We ran hybrid DFT (HSE06) on MoZr$_3$STe$_7$ (P3m1, trigonal) and found that its calculated E$_{gap}$ is 0.0 eV.

We ran r²SCAN-L on Ti4InC2As (P-6m2) and found that its V/N is 14 Å^3/atom.

When ZrIr$_2$Li (P4/mmm, tetragonal) is calculated with DFT (r2SCAN), the mass per unit volume is 13.22 g/cm3, the mean nearest-neighbour distance is 2.728 Å, the length of lattice vector a is 4.109 Å, the cell parameter along the c axis is 3.590 Å and the avg. NN distance at the Li site (12 neighbors) is 2.787 Å.

We ran PET-OMat-S (machine-learned potential) on full-Heusler HfCo$_2$Ga and found that its formation energy from the elements is -0.5 eV per atom.

When KRbLaYTe$_4$ (P2/m, monoclinic) (+0.8% equibiaxial strain in (001)) is calculated with SOGGA (remark: without LO-TO splitting), the highest Γ-point phonon frequency is 163 cm^-1.

When SrPd2Pt2Ag (Imm2) is calculated with WC, the density of states within about 0.4 eV of the Fermi energy is 0.607 states/eV per atom.

When Ti$_2$TaSn (Cmcm, orthorhombic) is calculated with rev-vdW-DF2, the density of states within about 0.2 eV of the Fermi energy is 0.890 states/eV per atom.

When Cu$_2$ZnSiS$_2$Se$_2$ (Fmm2, orthorhombic) (ε$_{biax}$ = -3% in the (001) plane, all other strains zero) is calculated with hybrid DFT (HSE06), the mean nearest-neighbour distance is 2.219 Å, the shortest bond length from Zn to its first coordination sphere is 2.339 Å and the distance from zinc to the furthest atom in its first coordination sphere is 2.412 Å.

When CdZn$_3$Se$_2$Te$_2$ (R3m, rhombohedral) is calculated with DFT (r2SCAN), the V/N is 27 Å^3/atom.

We ran hybrid DFT (HSE06) on Al$_2$ZnGeO$_6$ (R3, rhombohedral) (in the Sc$_2$ZnGeO$_6$ lattice) and found that its mean nearest-neighbour distance is 1.967 Å and its avg. NN distance at the Al site (6 neighbors) is 2.039 Å.

We ran DFT-LDA on Ta$_2$VN$_3$ (P$\bar{6}$2c, hexagonal) and found that its V/N is 10 Å^3/atom.

We ran hybrid DFT (HSE06) on Zr$_3$Sc$_3$Ru$_2$Pt$_4$ (I4/mmm, tetragonal) and found that its formation energy from the elements is -1.1 eV per atom.

We ran hybrid DFT (HSE06) on tetragonal BaO$_2$ (I4/mmm, tetragonal) (-3% equibiaxial strain in (110)) and found that its V/N is 16 Å^3/atom. As measured, unstrained BaO2 (I4/mmm) has a volume of 16.33 Å³/atom (diffraction).

We ran hybrid DFT (HSE06) on Ga$_4$NPAs$_2$ (P$\bar{4}$2m, tetragonal) and found that its V/N is 19 Å^3/atom.

We ran DFT (PBEsol) on Ag$_2$LiAsSe$_4$ (I$\bar{4}$, tetragonal) (remark: without LO-TO splitting) and found that its highest Γ-point phonon frequency is 353 cm^-1.

We ran DFT (PBEsol) on SrCa (R$\bar{3}$m, rhombohedral) (in the BaCa lattice) and found that its density of states within about 0.2 eV of the Fermi energy is 1.341 states/eV per atom, its avg. Fermi velocity v$_F$ is 3.002 10⁵ m/s, its isotropically averaged Drude plasma energy is 2.895 eV, its bare in-plane plasma frequency ω$_p$,ab is 2.771 eV, its unscreened plasma frequency along c is 3.128 eV and its direction-averaged ρλ is 18.33 10⁻¹⁶ Ω m².

We ran hybrid DFT (HSE06) on AlB$_4$N$_5$ (I$\bar{4}$m2, tetragonal) (at a pressure of 7.5 GPa) and found that its calculated E$_{gap}$ is 4.6 eV.

When Sr$_2$K$_2$NiO$_2$Se$_2$ (I4/mmm, tetragonal) is calculated with AM05, the magnetic moment is 0.1 μB/atom.

When CrPdFe$_4$ (F$\bar{4}$3m, cubic) is calculated with DFT (PBEsol) (remark: doubtful), the density of states within about 0.4 eV of the Fermi energy is 0.860 states/eV per atom, the degree of spin polarisation around E$_F$ is -13.92 %, the arithmetic mean of the Voigt and Reuss shear moduli is 114.1 GPa, the VRH Young's modulus is 283.6 GPa, the single-crystal elastic constant C11 is 311.5 GPa and the single-crystal elastic constant C12 is 119.5 GPa.

When rutile IrO$_2$ (uniaxial [110] strain of +2%) is calculated with DFT-LDA, the density of states within about 0.2 eV of the Fermi energy is 0.480 states/eV per atom, the total energy per atom referenced to zero strain is 5.892 meV per atom and the tension-positive uniaxial stress is 9.214 GPa.

We ran DFT (r2SCAN) on In$_3$NAs$_2$ (P3m1, trigonal) and found that its density of states within about 0.2 eV of the Fermi energy is 0.107 states/eV per atom.

When B2 MnPd (Pm-3m) (-1.2% biaxial strain in the (001) plane) is calculated with MACE-MPA-0 (machine-learned potential) (remark: not the ground state), the total energy per atom referenced to zero strain is 0.789 meV per atom and the average in-plane stress (tensile positive) is -0.629 GPa.

When In2GaAlO6 (P-6m2) is calculated with PET-OMAD-S (machine-learned potential), the lowest zone-centre optic mode frequency (negative when imaginary) is 86.82 cm^-1, the mean phonon thermal conductivity κ$_{ph}$ at a temperature of 300 K is 20.02 W/m·K, the phonon thermal conductivity perpendicular to the c-axis at 300 K is 21.76 W/m·K, the c-axis κ$_{lat}$ at 300 K is 16.53 W/m·K and the κ$_l$,avg (300 K, no isotope scattering) is 20.09 W/m·K.

We ran DFT (PBEsol) on CrMn2Ru (Fm-3m) (remark: doubtful) and found that its V/N is 12 Å^3/atom.

When Mn$_3$Ru (Pm$\bar{3}$m, cubic) is calculated with PET-OMat-S (machine-learned potential), the formation energy from the elements is 0.0 eV per atom.

When Lu$_3$CuO$_6$ (P$\bar{1}$, triclinic) (uniaxial [100] strain of +2%) is calculated with r²SCAN+D4, the calculated E$_{gap}$ is 0.7 eV.

When BaIr$_2$Pd (R3m, rhombohedral) is calculated with MACE-MPA-0 (machine-learned potential), the single-crystal elastic constant C44 is 13.59 GPa and the ν$_{VRH}$ is 0.327.

When TiRu2Ge (Fm-3m) (+5.4% shear strain between [110] and [001]) is calculated with DFT (r2SCAN), the lowest zone-centre optic mode frequency (negative when imaginary) is 181.6 cm^-1.

We ran DFT (PBEsol) on OsSi4Sb4 (P1) and found that its formation energy from the elements is 0.1 eV per atom.

We ran DFT (r2SCAN) on LiGaS2 (P-4m2) and found that its calculated smallest direct gap is 2.746 eV. In experiments on LiGaS2 (Pna21), the band gap is 4.15 eV.

We ran DFT (r2SCAN) on K$_2$SiP$_2$ (Ibam, orthorhombic) and found that its total (electronic + ionic) dielectric constant is 9.

We ran DFT (r2SCAN) on Sn$_5$Si$_7$ (Cm, monoclinic) and found that its density of states within about 0.4 eV of the Fermi energy is 0.090 states/eV per atom.